First-principles data

Task: estimate the EAM (force field) result for monoclinic CoPt2Ni3 in Cm, no. 8.
Answer: G_VRH 59.93 GPa and E_VRH 163.5 GPa

Q: What does WC give for Ta3W2C5 in C2/m?
A: The ΔHf is -0.38 eV atom⁻¹.

Q: What does PBE+D3(BJ) give for trigonal Bi2Se in P-3m1, no. 164 (+3.6% uniaxial deformation along [11-20])?
A: The theoretical electronic band gap is 0.00 eV.

Task: estimate the GGA-PBE result for monoclinic NbVW2 in P2/m, no. 10 (+1.2% uniaxial deformation along [010]).
Answer: lattice constant a 2.743 Å, b-axis lattice constant 4.520 Å, unit cell dimension c 5.226 Å, crystal density 13.31 g/cm3, average nearest-neighbour interatomic distance 2.712 Å and d_min(W–first shell) 2.691 Å

Task: estimate the GGA-PBEsol result for β-silver tetraiodomercurate ((001) in-plane biaxial strain of +2.4%, no out-of-plane cell relaxation) (remark: doubtful).
Answer: static εr 8.9

Task: estimate the GGA-PBEsol result for anatase-type ZrO2 in I41/amd (remark: without LO-TO splitting).
Answer: highest Γ-point phonon frequency 616 1/cm
In the lab, ZrO2 (monoclinic, P21/c) shows a highest zone-centre phonon of 757 cm⁻¹ (highest Raman-active mode, Raman spectroscopy).

Task: estimate the PET-MAD-S 1.6 (machine-learned potential) result for monoclinic AuGaTe2 in C2/m, no. 12 (remark: doubtful: it relaxed to a cell whose proportions differ from the given one's by over 8%).
Answer: atomic volume 25.9 Å3/atom

Task: estimate the GGA-PBEsol result for β-MoNi4.
Answer: atomic volume 11.2 Å3/atom
Measurements on it find a volume of 11.66 Å³/atom (diffraction).

Task: estimate the LAK result for monoclinic ZnSn5O6 in Cm, no. 8 (remark: doubtful: it includes the strain energy of another functional's geometry).
Answer: ΔHf -1.44 eV atom⁻¹

Task: estimate the GGA-PBE result for cubic Li2RuAl in F-43m, no. 216.
Answer: density of electronic states g(E) within roughly 0.2 eV on either side of the Fermi level 0.395 states/eV per atom and average Fermi velocity 5.555 10⁵ m/s

Q: What does MACE-MPA-0 (machine-learned potential) give for rhombohedral GePbCSn in R3m, no. 160 (remark: doubtful: it includes the strain energy of another functional's geometry)?
A: The ΔHf is 0.73 eV atom⁻¹.

Task: estimate the PET-OMat-S (machine-learned potential) result for rhombohedral ordered Sc0.6In0.2Al0.2N in R3m, no. 160 (+1% uniaxial deformation along [1-100]).
Answer: E(ε) − E(0) 1.021 meV per atom and tension-positive uniaxial stress 2.901 GPa

Task: estimate the PET-OMAD-S (machine-learned potential) result for NiAs-type MoN in P63/mmc.
Answer: atomic volume 9.8 Å3/atom
Experiment gives MoN (P63mc) a volume of 10.01 Å³/atom (diffraction).

Task: estimate the HSE06@PBE result for cubic perovskite CsHgF3 in Pm-3m (-1.2% biaxial strain in the (001) plane).
Answer: theoretical lowest direct band-gap energy E_dir 5.096 eV

Q: What does GGA-PBEsol give for tetragonal ZnGa4 in P4/nbm, no. 125?
A: The atomic volume is 17.6 Å3/atom.

Task: estimate the r²SCAN+rVV10 result for GeSi2C2 in R3m (remark: doubtful: it includes the strain energy of another functional's geometry).
Answer: ΔHf 0.08 eV atom⁻¹